rhombohedral Cu3AgAl3 in R3 by DFT-PBEsol => DOS within ~0.4 eV of EF 0.295 states/eV per atom, total energy with respect to the P1 configuration with 50% unlike-atom pairs 11.15 meV per atom
tetragonal NpGa3 in P4/mmm by BEEF-vdW (remark: not the ground state) => DOS within ~0.4 eV of EF 1.532 states/eV per atom, largest local magnetic moment (spin contribution) 3.743 μ_B; vs experiment: NpGa3 (Pm-3m): ordered moment 1.5 μB (for Np, Mössbauer spectroscopy)
orthorhombic Ti3VO8 in C222, -1.5% biaxial strain in the (100) plane by DFT-PBEsol => DOS within ~0.4 eV of EF 0.325 states/eV per atom, spin polarization near EF 78.63 %, largest local magnetic moment (spin contribution) 0.825 μ_B, elastic strain energy 3.598 meV per atom, direction-averaged in-plane stress σip (positive for tension) -3.188 GPa
Ti3Ru2Ir in I4/mmm, +1.2% biaxial strain in the (001) plane by DFT-PBEsol => DOS within ~0.4 eV of EF 0.899 states/eV per atom, elastic strain energy 4.293 meV per atom, direction-averaged in-plane stress σip (positive for tension) 4.314 GPa
Co3Pb2Al in I4/mmm, on the lattice of Co3Ga2Al by DFT-PBEsol => DOS within ~0.4 eV of EF 0.748 states/eV per atom, largest local magnetic moment (spin contribution) 0.004 μ_B
trigonal PbGe14Si in P3m1, at 3 GPa by DFT-HSE06 => DOS within ~0.4 eV of EF 0.083 states/eV per atom
orthorhombic CaFeIrGe2 in F222, F222 order by DFT-r2SCAN => DOS within ~0.4 eV of EF 0.442 states/eV per atom, spin polarization near EF -5.01 %, largest local magnetic moment (spin contribution) 2.790 μ_B, relative energy E_rel (reference: I-4m2 ordering) -8.121 meV per atom
monoclinic BiSb3S6 in C2/c by DFT-HSE06 (remark: doubtful: the cells may differ in a second way, such as a distortion that only some of them made, so their differences needn't come from the stated change) => DOS within ~0.4 eV of EF 0.258 states/eV per atom
trigonal Ba2SrAl2SnO9 in P-3m1 by rSCAN => DOS within ~0.4 eV of EF 0.704 states/eV per atom
trigonal TiCuAgF8 in P3m1, at 16 GPa by BEEF-vdW (remark: doubtful) => DOS within ~0.4 eV of EF 0.520 states/eV per atom, largest local magnetic moment (spin contribution) 0.191 μ_B
Mg2Ge3ZnS6 in P2/m by DFT (LDA) => DOS within ~0.4 eV of EF 0.057 states/eV per atom
orthorhombic Ta3W2Al6 in Cmmm by optB88-vdW => DOS within ~0.4 eV of EF 0.484 states/eV per atom